[DFT (PBE)] ordered CoSi₀.₅Ge₀.₅ (Pmc2₁): volume = 12 Å³/atom
[DFT (PBE)] InAl₂ (P-3m1): volume = 20 Å³/atom
[rev-vdW-DF2] ScGe₂BiSe₅ (P3m1), under biaxial strain of +1% in the (0001) plane: volume = 25 Å³/atom
[PET-OMat-S (machine-learned potential)] Mg₂PtPb (P6₃/mmc), at a pressure of 2 GPa: volume = 20 Å³/atom
[SevenNet-0 (machine-learned potential)] CaPd5 (P6/mmm), +0.8% biaxial strain in the (0001) plane: volume = 19 Å³/atom; vs expt.: unstrained CaPd5 (P6/mmm): volume = 16.15 Å³/atom (diffraction)
[SevenNet-0 (machine-learned potential)] Na₃Cl₂Br (P-6m2), under biaxial strain of +1.5% in the (0001) plane: volume = 25 Å³/atom
[PET-OMat-S (machine-learned potential)] EuZn₂Ge₂ (P4/nmm), under biaxial strain of +3% in the (110) plane: volume = 21 Å³/atom
[DFT (PBEsol)] Cu3In2ScO6 (C2/m): volume = 13 Å³/atom
[PET-MAD-S 1.6 (machine-learned potential)] 10H-ZnS, under biaxial strain of -1.6% in the (10-10) plane: volume = 19 Å³/atom; vs expt.: unstrained ZnS (10-layer polytype, P63mc): volume = 19.76 Å³/atom (diffraction)
[DFT (PBEsol)] eta-Hf3N2 (R-3m), -1% biaxial strain in the (0001) plane: volume = 13 Å³/atom
[DFT (PBEsol)] HfWCGe (R3m): volume = 14 Å³/atom
[r2SCAN meta-GGA] LiAgGa₂ (Fm-3m): volume = 16 Å³/atom
[RPBE] B1 HfN: volume = 12 Å³/atom; vs expt.: volume = 11.53 Å³/atom (diffraction)
[SevenNet-l3i5 (machine-learned potential)] NbW₆MoPt₄ (Pm): volume = 16 Å³/atom
[r2SCAN meta-GGA] HfGe2 (Cmcm): volume = 18 Å³/atom; vs expt.: volume = 18.03 Å³/atom (diffraction)
[AM05] wurtzite GaP (P6₃mc): volume = 20 Å³/atom; vs expt.: GaP (F-43m): volume = 20.24 Å³/atom (diffraction)
[MACE-MPA-0 (machine-learned potential)] ordered Sc₀.₅In₀.₅N (R-3m), at a pressure of 4 GPa: volume = 12 Å³/atom
[PET-OMat-S (machine-learned potential)] MnPt₅Ni₆ (P4/mmm), under biaxial strain of -2% in the (001) plane: volume = 13 Å³/atom
[DFT (PBE)] HoTb2Ni7B2 (P63/mmc): volume = 13 Å³/atom
[revPBE+D3(BJ)] rock-salt LaAs, uniaxially strained by +0.5% along [111]: volume = 28 Å³/atom; vs expt.: unstrained LaAs (Fm-3m): volume = 28.72 Å³/atom (diffraction)
[PET-MAD-S 1.6 (machine-learned potential)] ZrTi3Si4 (Pm), -0.5% biaxial strain in the (001) plane: volume = 15 Å³/atom
[PET-OMat-S (machine-learned potential)] α-AlAsO₄: volume = 15 Å³/atom; vs expt.: volume = 13.66 Å³/atom (diffraction)
[DFT (PBE)] θ-TaN (P-6m2), under biaxial strain of -0.5% in the (0001) plane: volume = 11 Å³/atom; vs expt.: unstrained TaN (P-6m2): volume = 10.78 Å³/atom (diffraction)
[r2SCAN meta-GGA] SrZr3O6 (R32): volume = 13 Å³/atom